DFT results

| Formula | Symmetry | System | Theory | Computed direct gap E$_{g}$,dir [eV] | lab value |
|---|---|---|---|---|---|
| ScYN2 | - | (11-20) film, about 8 Å thick, with Bi for the outermost Sc | DFT (PBE) | 1.490 | - |
| trigonal AsIn$_{2}$N | P3m1 | (11-20) face, 3.9 Å thick layer | DFT (PBEsol) | 1.399 | - |
| InGaSSe | R3m | sheet, 3 layers | PBE+D3(BJ) | 0.821 | - |
| MoSeTe | P3m1 | - | GLLB-SC | 0.772 | - |
| strontium fluoride | - | slab model of the (111) surface, thickness of about 10 Å, with substitution of the outermost F by H | HSE06 hybrid DFT | 5.916 | - |
| KLaHf2O6 | I-42m | (100) surface, 11.4 Å film | r²SCAN+D3(BJ) | 4.296 | - |
| monoclinic gallium oxide | - | (110) face, 6.0 Å thick layer | HSE06@PBE | 3.952 | bulk Ga2O3 (β, C2/m): smallest direct gap 4.9 eV (ARPES) |
| rhombohedral alumina | R3m | (11-20) face, 6.0 Å thick layer | HSE06 hybrid DFT | 5.783 | bulk Al2O3 (hR10, R-3c): band gap 8.7 eV (ceramic, >99% purity) |
| alpha-HO$_{2}$Sc | - | (010) face, 8.1 Å thick layer | DFT (PBE) | 3.871 | - |
| ZnSiN2 | R3m | - | DFT (PBEsol) | 0.702 | - |
| 2H-tungsten ditelluride | - | - | revTPSS | 1.007 | - |
| BiAsSeTe2 | R3m | sheet, 1 layer | PBE+D3(BJ) | 0.986 | - |
| W2MoSi6 | C222 | - | HSE06 hybrid DFT | 1.039 | - |
| alpha-quartz silica | - | (0001) face, 7.3 Å thick layer | HSE06@PBE | 5.558 | bulk SiO2 (P42/mnm): optical gap 8.75 eV (single crystal, 290 K, optical absorption threshold) |
| rhombohedral GeSb$_{2}$Se$_{4}$ | R3m | 2D sheet, 1L | HSEsol | 0.605 | - |
| trigonal Ge$_{2}$SbScSe$_{5}$ | P3m1 | 2D sheet, 1L | HSE06 hybrid DFT | 1.089 | - |
| orthorhombic HZO | Cmmm | (010) face, 13.8 Å thick layer | DFT (PBE) | 3.618 | - |
| rhombohedral scandium indium nitride ScInN$_{2}$ | R-3m | (11-20) face, 8.2 Å thick layer | r²SCAN+D3(BJ) | 0.307 | - |
| ZnO | P42/mnm | (100) surface, 11.1 Å film | DFT (PBEsol) | 0.956 | bulk ZnO (P63mc): band gap 3.4 eV (0 K) |
| HfSSe | P21/m | - | PBE+D3(BJ) | 0.714 | - |
| trigonal cadmium zinc oxide CdZnO$_{2}$ | P3m1 | (11-20) face, 6.9 Å thick layer | HSE06 hybrid DFT | 2.230 | - |
| monoclinic cadmium zinc chloride Cd$_{3}$ZnCl$_{8}$ | C2/m | 2D sheet, 1L | PBE+D3(BJ) | 3.967 | - |
| trigonal thallium titanium fluoride Tl$_{2}$TiF$_{6}$ | P-3m1 | (11-20) face, 5.9 Å thick layer | PBEsol+U | 4.316 | - |
| rhombohedral LaNaOSe | R3m | (11-20) face, 6.0 Å thick layer | HSE06@PBE | 2.644 | - |